| Compound | Space group | Case | Functional | Remark | Result | experiment |
|---|---|---|---|---|---|---|
| CuGaO$_2$ doped to 10^20.6 cm⁻³ with magnesium and prepared at a growth temperature of 880 °C, a copper share of 1 and an anion share of 0.7 | - | - | r2SCAN | - | acceptor level 0.452 eV | - |
| AuBe$_2$Ir | #225 | - | DFT-PBE | - | net moment 0.00 μB per atom | - |
| Al3GaSb4 on GaSb at +0.9% strain, cation first | - | - | r2SCAN | positive if it keeps its carrier in the second material | valence band offset 0.302 eV; conduction band offset 0.106 eV | - |
| BaBe$_3$KP$_3$(001) slab | #129 | - | r2SCAN+rVV10 | - | work function 1.80 eV | - |
| crystal of GaAs with germanium doping of 10^16.4 per cm³, thermally annealed at 350 °C following 550 °C growth at anion share 0.8 under hydrogen at 10^−3.5 bar | - | - | r2SCAN | - | log10 of the holes per cm³ 7.925; log10 of the compensating charge per cm³ 16.38; log10 of the solubility per cm³ 18.80; supersaturation -0.459 eV | - |
| Rb2SbF5 | Cmcm | - | DFT (r2SCAN) | - | depth of the self-trapped hole's level 3.11 eV; hole self-trapping energy 1.41 eV | - |
| Cl\|Si6\|Cl at −2.6% strain with 16×10¹² holes per cm² | - | - | DFT (r2SCAN) | - | Stark shift of the gap -125 meV; gate voltage -2.16 V; capacitance-equivalent thickness 1.55 nm | - |
| Hf4NS | P63/mmc | (0001) surface | DFT (r2SCAN) | - | work function 5.06 eV | - |
| BaF$_4$Zn | #88 | - | DFT (r2SCAN) | - | energy of formation -3.36 eV per atom | - |
| fluorite-type H$_2$Y | - | - | DFT (r2SCAN) | - | energy of formation -0.80 eV per atom | formation enthalpy -54 kcal/mol (298.15 K) |
| NaO$_2$Sc | #141 | - | DFT (r2SCAN) | - | density 3.68 g/cm³; cohesive energy 5.73 eV/atom | - |
| CuGaLa$_3$S$_7$(20$\bar{2}$1) slab | #173 | - | DFT (r2SCAN) | - | surface energy 0.62 J/m² | - |
| AgBa$_2$Ge(001) slab | #59 | - | DFT-PBE | - | work function 2.06 eV | - |
| GaP, doped with 10^17.24 cm⁻³ Zn, grown at 650 °C with anion share 0.5 | - | - | HSE (33% exact exchange) defect energies in mass action | an upper limit | log10 of the compensating charge per cm³ 12 | - |
| BPt | #194 | - | r2SCAN+rVV10 | - | energy of formation 0.07 eV per atom | - |
| Ag$_3$Na$_2$RbSb$_2$ | #166 | - | hybrid DFT (HSE06) | - | calculated least direct gap 0.98 eV | - |
| CdCl$_{10}$Zn$_4$ | #86 | - | r2SCAN+rVV10 | - | volume 24.5 Å³ per atom | - |
| Se$_4$TeY | #36 | - | optB86b-vdW | - | energy of formation -0.69 eV per atom | - |
| AuCa$_{26}$S$_{27}$ | #139 | - | DFT (r2SCAN) | the magnetic order is undecided | net moment 0.02 μB per atom | - |
| B1 CeTe | - | - | DFT-PBE | - | volume 32.4 Å³ per atom | volume 31.95 Å³/atom (diffraction) |
| S dopant in Al$_{41}$Ga$_2$In$_5$N$_{48}$ | - | - | HSE (32% exact exchange) with Kumagai-Oba charge correction | - | (+/−) depth 0.260 eV; optical ionisation energy 1.33 eV | - |
| BO$_3$Sn | #148 | - | DFT (r2SCAN) | - | density 4.97 g/cm³; energy above competing phases 60 meV/atom; cohesive energy 5.66 eV/atom | - |
| Pr$_4$Pt$_6$Y$_5$ | #146 | - | DFT (r2SCAN) | - | energy of formation -1.07 eV per atom | - |
| IrPd$_2$Sc$_3$Sm$_3$ | #189 | - | DFT (r2SCAN) | - | volume 23.1 Å³ per atom | - |